DFT results

* rock salt potassium bromide [Fm3̄m, cubic]: LDA mean atomic volume 32.3 A^3/atom; vs experimental value: volume 35.69 Å³/atom (diffraction)
* V₂HfBaO₈ [P3̄m1, trigonal]: LDA ΔHf -3.24 eV atom⁻¹
* YCa₂S₃ [P3̄m1, trigonal]: SCAN+rVV10 mean atomic volume 22.1 A^3/atom
* MoBa₃O₆ [C2/m, monoclinic]: vdW-DF3-opt1 mean atomic volume 16.7 A^3/atom
* InPdTiLi [F4̄3m, cubic]: SevenNet-l3i5 (machine-learned potential) polycrystalline P-wave velocity 4.411 km/s, transverse sound velocity vt of the polycrystalline aggregate 1.947 km/s, Debye temperature ΘD from the average sound velocity 258.8 K
* wurtz-stannite CdAg₂SiS₄, ε_biax = +2.4% in the (010) plane, all other strains zero: HSE06 theoretical band gap 2.12 eV; vs experimental value: unstrained CdAg2SiS4 (Pmn21): band gap 2.56 eV (powder, diffuse reflectance)
* CsTlCuAgBr3Cl [P1]: HSE06 theoretical band gap 4.06 eV
* Ir4Sb3AsSe4 [R3]: PBEsol ΔHf -0.47 eV atom⁻¹